Zr2Si3C5 (space group R3m) was studied in DFT-PBEsol, where its crystal density equals 4.320 g/cc, its mean nearest-neighbor separation equals 1.966 Å, its a equals 3.247 Å, its cell length c equals 41.28 Å and its average of the 4 shortest interatomic distances from the Zr site equals 2.128 Å.

Within DFT-PBEsol, Co2PtSi6 (space group P-3m1) is found to have a crystal density of 6.550 g/cc, a mean nearest-neighbor separation of 2.292 Å, an a of 3.799 Å, a cell length c of 9.764 Å and an average of the 8 shortest interatomic distances from the Pt site of 2.487 Å.

MgGeO$_{3}$ ilmenite was studied in DFT-PBEsol, where its crystal density equals 4.922 g/cc, its mean nearest-neighbor separation equals 1.902 Å, its a equals 4.962 Å, its cell length c equals 13.76 Å and its minimum Mg–neighbor distance d$_{min}$ equals 2.022 Å. In experiments on it, the density is 4.97 g/cm³ (ilmenite) and a = 4.937, c = 13.741 Å (298 K, X-ray powder diffraction).

bcc Fe (space group Im-3m) (started as Fmmm) was studied in DFT-PBE, where its crystal density equals 8.170 g/cc, its mean nearest-neighbor separation equals 2.452 Å, its a equals 2.831 Å and its minimum Fe–neighbor distance d$_{min}$ equals 2.452 Å. When Fe (Im-3m) is measured, the density is 7.87 g/cm³ (α, bcc, 298 K) and a = 2.866 Å (α).

Within DFT-PBE, In2AsSb (space group Pmn21) is found to have a crystal density of 5.369 g/cc and a mean nearest-neighbor separation of 2.728 Å.

Sn$_{4}$SSe$_{4}$Te$_{3}$ (space group Pm) was studied in rVV10, where its crystal density equals 5.495 g/cc, its mean nearest-neighbor separation equals 2.693 Å, its a equals 7.158 Å, its length of lattice vector b equals 3.913 Å, its cell length c equals 13.11 Å and its ∠(a, c) of the conventional cell equals 97.25 deg.

Within DFT-PBEsol, Zn$_{3}$As$_{2}$ (space group Pn$\bar{3}$m) is found to have a crystal density of 5.759 g/cc, a mean nearest-neighbor separation of 2.530 Å, an a of 5.843 Å and an average of the 6 shortest interatomic distances from the As site of 2.530 Å. Experimentally, it has a = 5.81 Å (diffraction). Experimentally, Zn3As2 (α, tetragonal) has a density of 5.66 g/cm³.

Within DFT-PBEsol, AlGaAs2 (space group Pmc21) is found to have a crystal density of 4.451 g/cc and a mean nearest-neighbor separation of 2.457 Å.

Li$_{2}$BiNbO$_{6}$ (space group R3) was studied in DFT-PBEsol, where its crystal density equals 5.800 g/cc, its mean nearest-neighbor separation equals 2.015 Å, its a equals 5.346 Å, its cell length c equals 14.29 Å and its average of the 6 shortest interatomic distances from the Bi site equals 2.134 Å.

delafossite CuLaO$_{2}$ (space group R$\bar{3}$m) was studied in DFT-PBEsol, where its crystal density equals 5.501 g/cc, its mean nearest-neighbor separation equals 1.952 Å, its a equals 3.819 Å and its average of the 6 shortest interatomic distances from the La site equals 2.424 Å. In experiments on it, a = 3.83, c = 17.1 Å (diffraction).

CoAl (space group P2$_{1}$3) (-0.5% [001] uniaxial strain) was studied in DFT-PBEsol, where its crystal density equals 6.094 g/cc, its mean nearest-neighbor separation equals 2.359 Å, its shortest bond length from Al to its first coordination sphere equals 2.359 Å, its d$_{max}$ from Al to its first coordination shell equals 2.814 Å and its strain averaged over the two transverse directions equals 0.133 %. As measured, unstrained Co0.4989Al0.4989 (alloy, B2, Pm-3m) has a density of 6000 kg/m³ (polycrystal).

Within DFT (r2SCAN), Ba$_{2}$ZrTiO$_{6}$ (space group Fm$\bar{3}$m) is found to have a crystal density of 6.150 g/cc, a mean nearest-neighbor separation of 2.183 Å, an a of 8.196 Å and an average of the 12 shortest interatomic distances from the Ba site of 2.898 Å.

Within rVV10, Ge$_{2}$In$_{2}$O$_{5}$ (space group P$\bar{3}$m1) is found to have a crystal density of 6.014 g/cc, a mean nearest-neighbor separation of 2.274 Å, an a of 3.390 Å, a cell length c of 12.62 Å and an average of the 3 shortest interatomic distances from the In site of 2.110 Å.

Within DFT-PBEsol, Ag$_{3}$Sb$_{3}$Bi$_{2}$ (space group Pm) (1.5 GPa) is found to have a crystal density of 9.608 g/cc, a mean nearest-neighbor separation of 2.876 Å and a first-shell ⟨d⟩ at the Sb site of 3.336 Å.

Within PBE+D3(BJ), Al$_{2}$B$_{2}$N$_{3}$As (space group R3m) is found to have a crystal density of 3.927 g/cc, a mean nearest-neighbor separation of 1.744 Å, an a of 2.754 Å, a cell length c of 37.19 Å and a first-shell ⟨d⟩ at the As site of 2.178 Å.

Within DFT-PBEsol, Ti$_{2}$NF$_{2}$Cl (space group Pmmm) is found to have a crystal density of 3.836 g/cc, a mean nearest-neighbor separation of 2.066 Å, an a of 3.035 Å, a length of lattice vector b of 3.890 Å, a cell length c of 6.716 Å and an average of the 4 shortest interatomic distances from the Cl site of 2.573 Å.

SiGe (space group I-4m2) (at 2 GPa) was studied in DFT (r2SCAN), where its crystal density equals 5.058 g/cc, its mean nearest-neighbor separation equals 2.560 Å and its minimum Si–neighbor distance d$_{min}$ equals 2.560 Å.

ScTaP$_{2}$ (space group P6$_{3}$/mmc) was studied in DFT-PBEsol, where its crystal density equals 7.201 g/cc, its mean nearest-neighbor separation equals 2.535 Å, its a equals 3.537 Å, its cell length c equals 12.25 Å and its average of the 6 shortest interatomic distances from the P site equals 2.553 Å.

Within DFT (r2SCAN), Lu$_{3}$GeN$_{3}$O$_{2}$ (space group Fmm2) is found to have a crystal density of 10.35 g/cc, a mean nearest-neighbor separation of 2.023 Å, an a of 8.940 Å, a length of lattice vector b of 10.97 Å, a cell length c of 8.786 Å and a first-shell ⟨d⟩ at the Lu site of 2.515 Å.

TiSiC$_{2}$ (space group P6$_{3}$mc) was studied in DFT-PBEsol, where its crystal density equals 3.591 g/cc, its mean nearest-neighbor separation equals 1.913 Å, its a equals 3.221 Å, its cell length c equals 10.29 Å and its average of the 4 shortest interatomic distances from the Ti site equals 2.002 Å.

Within DFT-PBE, SnS2 (space group Fd-3m) (+2.25% biaxial strain in the (001) plane) is found to have a crystal density of 4.046 g/cc, a mean nearest-neighbor separation of 2.583 Å, a shortest bond length from Sn to its first coordination sphere of 2.583 Å, a d$_{max}$ from Sn to its first coordination shell of 2.627 Å and a strain perpendicular to the (001) plane of -2.055 %. When unstrained SnS2 (P-3m1) is measured, the density is 4.5 g/cm³ (288 to 298 K).

B1 GaAs was studied in DFT-PBEsol, where its crystal density equals 6.387 g/cc, its mean nearest-neighbor separation equals 2.659 Å, its a equals 5.318 Å and its minimum Ga–neighbor distance d$_{min}$ equals 2.659 Å. Experimentally, GaAs (F-43m) has a density of 5.31 g/cm³ (crystalline).

Within DFT-PBE, InSc$_{2}$N$_{3}$ (space group P$\bar{3}$m1) is found to have a crystal density of 5.703 g/cc, a mean nearest-neighbor separation of 2.270 Å, an a of 3.250 Å, a cell length c of 7.857 Å and an average of the 6 shortest interatomic distances from the In site of 2.333 Å.

Within DFT-PBE, MoO$_{2}$ (space group Fm$\bar{3}$m) is found to have a crystal density of 6.984 g/cc, a mean nearest-neighbor separation of 2.146 Å, an a of 4.955 Å and a minimum Mo–neighbor distance d$_{min}$ of 2.146 Å. Experimentally, MoO2 (monoclinic, P21/c) has a density of 6.44 g/cm³.

Sc$_{5}$YN$_{6}$ (space group C2/m) was studied in DFT-PBEsol, where its crystal density equals 4.715 g/cc, its mean nearest-neighbor separation equals 2.234 Å, its a equals 16.66 Å, its length of lattice vector b equals 3.208 Å, its cell length c equals 5.560 Å and its ∠(a, c) of the conventional cell equals 109.5 deg.

HfWSSe$_{3}$ (space group P3m1) was studied in rev-vdW-DF2, where its crystal density equals 7.998 g/cc, its mean nearest-neighbor separation equals 2.570 Å, its a equals 3.442 Å, its cell length c equals 12.78 Å and its average of the 6 shortest interatomic distances from the Hf site equals 2.591 Å.

Within DFT-PBEsol, Cd$_{2}$BiCl (space group R3m) is found to have a crystal density of 5.722 g/cc, a mean nearest-neighbor separation of 2.793 Å, an a of 4.797 Å, a cell length c of 20.50 Å and an average of the 4 shortest interatomic distances from the Bi site of 2.793 Å.

CdZnSe$_{2}$ (space group R3m) was studied in DFT-PBEsol, where its crystal density equals 5.523 g/cc, its mean nearest-neighbor separation equals 2.491 Å, its a equals 4.135 Å, its cell length c equals 20.46 Å and its minimum Cd–neighbor distance d$_{min}$ equals 2.599 Å.

Within DFT-PBEsol, In$_{4}$Ga$_{3}$Sb$_{7}$ (space group R3m) (43% unlike-species pairs, R3m ordering) is found to have a crystal density of 5.628 g/cc, a mean nearest-neighbor separation of 2.712 Å, an a of 4.490 Å and a cell length c of 77.10 Å.

Within DFT-PBEsol, Ti$_{2}$RhAl$_{3}$ (space group Pmm2) is found to have a crystal density of 5.155 g/cc, a mean nearest-neighbor separation of 2.710 Å, an a of 3.802 Å, a length of lattice vector b of 3.956 Å, a cell length c of 11.98 Å and an average of the 12 shortest interatomic distances from the Rh site of 2.749 Å.

In5GaSb6 (space group Cm) was studied in DFT-PBE, where its crystal density equals 5.377 g/cc, its mean nearest-neighbor separation equals 2.797 Å, its a equals 8.038 Å, its length of lattice vector b equals 13.93 Å, its cell length c equals 8.042 Å and its ∠(a, c) of the conventional cell equals 109.4 deg.

HfZrN$_{2}$ (space group Pmma) was studied in DFT-PBEsol, where its crystal density equals 10.67 g/cc and its mean nearest-neighbor separation equals 2.263 Å.